VAsP (C2/m), on the lattice of NbAsP / SOGGA / computed Eg: 0.0 eV
C2BiO3 (C2/m), -2.4% biaxial strain in the (100) plane / HSE06+D3 / computed Eg: 3.5 eV
La2Pd2PSbO2 (P4mm), on the lattice of La2Pd2PAsO2 / HSE06 hybrid DFT / computed Eg: 0.0 eV
ZrVC (C2/m) / HSE06 hybrid DFT / computed Eg: 0.0 eV
AgCu5 (P4/mmm), +0.75% uniaxial strain along [110] / r²SCAN+SOC / computed Eg: 0.0 eV
BaMg2P2 (Fddd) / r2SCAN meta-GGA / computed Eg: 1.3 eV
ZrTiGe (P-62m) / WC / computed Eg: 0.0 eV
Sn3AsO4F3 (R3) / HSE06 hybrid DFT / computed Eg: 4.6 eV
ScGaAl2N4 (Cmmm), +2.4% uniaxial strain along [100], other dimensions held / PBE0 / computed Eg: 4.0 eV
C40 vanadium disilicide (P6222) / rMS-RPBEl / computed Eg: 0.0 eV [measured: band gap 0 eV (a metal, no gap)]
CaAu2AlS4 (I-42m) / HSEsol+SOC / computed Eg: 0.0 eV
SrHfNb2O8 (P-3m1) / DD-r²SCANH / computed Eg: 7.3 eV
YTeBr (Pmmn) / DD-RSH-CAM / computed Eg: 2.5 eV
YGaF6 (Fm-3m), +2% biaxial strain in the (001) plane / GLLB-SC / computed Eg: 11.4 eV
VAu (P2/m) / r²SCAN+rVV10 / computed Eg: 0.0 eV
Y2Co2Cu (Immm), on the lattice of Y2Ir2Cu / HSEsol / computed Eg: 0.0 eV
Ta3VC2 (Pm) / DFT-LDA / computed Eg: 0.0 eV
YCuMo2O8 (P-1) / GW (G0W0@HSE06) / computed Eg: 1.8 eV
Sn3S5Se (P31m), -1.5% biaxial strain in the (0001) plane / TASK / computed Eg: 2.1 eV
In2Al4P3Sb3 (P3m1) / B1WC / computed Eg: 0.4 eV
MgHgSe2 (I-42d), +2% uniaxial strain along [001] / GLLB-SC / computed Eg: 1.9 eV
Ti2Pd2GeSi (R3m) / r2SCAN meta-GGA / computed Eg: 0.8 eV
Ba2CdO3 (C2/c) / DD-RSH-CAM / computed Eg: 4.6 eV
Ca2Li2SeTeF2 (P4mm) / HISS / computed Eg: 3.2 eV
GeSi3 (P-6m2) / HSE06 hybrid DFT / computed Eg: 0.9 eV
Mg2Cd3Te5 (I-4m2) / HSE06 hybrid DFT / computed Eg: 2.1 eV [measured: Cd0.6Mg0.4Te (alloy, F-43m): band gap 2.35 eV (film, 5 K)]
CsTaO3 (caesium tantalate) (R-3) / DD-RSH-CAM / computed Eg: 7.5 eV
GaAl2P3 (P3m1), +3% uniaxial strain along [0001], other dimensions held / GW (G0W0@PBE) / computed Eg: 2.1 eV
stannite Cu2HgGeTe4 (I-42m) / HSE06 hybrid DFT / computed Eg: 0.4 eV
monoclinic zinc tungsten oxide, +1.2% uniaxial strain along [001] / TASK / computed Eg: 3.7 eV
LaPd2Si (R-3m), on the lattice of LaPd2Ga / MS2 / computed Eg: 0.0 eV
CsPbSb (P3m1) / HSE06 hybrid DFT / computed Eg: 0.7 eV